Q: What does r²SCAN give for In2Ga2AlSb5 in R3m?
A: The theoretical band gap is 0.00 eV.

Task: estimate the N12-SX result for CaPdAuGa in R3m.
Answer: theoretical band gap 0.00 eV

Task: estimate the DD-PBE0 result for KNaSnF6 in P312.
Answer: theoretical band gap 12.41 eV

Task: estimate the HSE result for Mg2ScWO6 in R3 (remark: doubtful: the run may have ended in a false, metastable or unconverged electronic or spin state).
Answer: theoretical band gap 0.00 eV

Task: estimate the r²SCAN result for Ti5HfN6 in P-3m1.
Answer: theoretical band gap 0.00 eV

Task: estimate the HSE result for LaHfC in Pmmn.
Answer: theoretical band gap 0.00 eV

Task: estimate the GGA-PBEsol result for LaPdO4 in P-1.
Answer: theoretical band gap 0.00 eV

Q: What does MN15-L give for Ba2SH2 in P-3m1 (pressure: 1.5 GPa)?
A: The theoretical band gap is 1.79 eV.

Q: What does r²SCAN give for PdAg3 in P63/mmc?
A: The theoretical band gap is 0.00 eV.

Measurements on SnS (orthorhombic (GeS-type, Pnma)) at ambient pressure find a band gap of 1.16 eV (single crystal, 20 K, x-polarised optical absorption).
Task: estimate the PBE0-1/3 result for herzenbergite (SnS) (pressure: 3 GPa).
Answer: theoretical band gap 1.94 eV

Q: What does GGA-PBEsol give for TaW3 in Immm (-1% equibiaxial strain in (001))?
A: The theoretical band gap is 0.00 eV.

Q: What does HSE06+D3(BJ) give for Sb2Se2Te in R-3m (-2% [0001] uniaxial strain)?
A: The theoretical band gap is 0.45 eV.

Q: What does HISS give for TaAu4 in I4/mmm?
A: The theoretical band gap is 0.00 eV.

When HfN (Fm-3m) is measured, the band gap is 0 eV (a metal, no gap).
Task: estimate the HSE result for HfN in P-62m.
Answer: theoretical band gap 0.00 eV

Q: What does GW (G₀W₀@r²SCAN) give for Sr4Se2BrCl3 in Cm?
A: The theoretical band gap is 5.49 eV.

Experimentally, unstrained TiAs (P63/mmc) has a band gap of 0 eV (metallic, no gap).
Q: What does HSE give for TiAs in P-6m2 (-1% equibiaxial strain in (0001))?
A: The theoretical band gap is 0.00 eV.

Q: What does WC give for SnGeSi4 in I-4m2?
A: The theoretical band gap is 0.19 eV.

Task: estimate the r²SCAN result for wolframite-type InNbO4 (pressure: 2 GPa).
Answer: theoretical band gap 3.82 eV

Q: What does HSE12 give for Hf2AlC in R3m?
A: The theoretical band gap is 0.00 eV.

Q: What does SOGGA11-X give for PbCaS2 in R-3m?
A: The theoretical band gap is 4.07 eV.

Q: What does HSE give for CoSi in Pnma (uniaxial [010] strain of +1%, laterally clamped)?
A: The theoretical band gap is 0.00 eV.

Task: estimate the HSE result for ZrRuN in P4/nmm.
Answer: theoretical band gap 0.00 eV

Task: estimate the LDA result for Cs2Na3LiAsP in Pm.
Answer: theoretical band gap 0.37 eV

Task: estimate the revM11 result for MnZn3Te4 in P-42m (-0.8% equibiaxial strain in (110)).
Answer: theoretical band gap 6.50 eV

Task: estimate the OFR2 result for HfAu2 in I4/mmm.
Answer: theoretical band gap 0.00 eV

Q: What does HSE give for Au2Ni4In2BC in I4/mmm?
A: The theoretical band gap is 0.00 eV.

Task: estimate the r²SCAN+D3(BJ) result for Mg6TeS5 in Cm.
Answer: theoretical band gap 3.14 eV

Experimentally, Si0.5Ge0.5 (alloy, amorphous) has an optical gap of 1.43 eV (film, hydrogenated a-Si,Ge:H, about 50 at.% Ge, magnetron sputtered, Tauc plot).
Task: estimate the HSE result for zinc blende Si0.5Ge0.5 in F-43m (+1.5% equibiaxial strain in (111)).
Answer: theoretical band gap 1.05 eV

Task: estimate the HSE result for ordered AlAs0.5Sb0.5 in R3m (+2% [0001] uniaxial strain).
Answer: theoretical band gap 1.07 eV

Q: What does r²SCAN give for ScAuGe in P63mc (+0.5% uniaxial strain along [11-20])?
A: The theoretical band gap is 0.00 eV.

In the lab, Mg2Si (Fm-3m) shows a band gap of 0.77 eV (antifluorite, 0 K, indirect).
Task: estimate the r²SCAN0 result for cubic Mg2Si.
Answer: theoretical band gap 1.35 eV

Q: What does LDA give for ordered Ge0.25Si0.75 in Cmcm?
A: The theoretical band gap is 0.37 eV.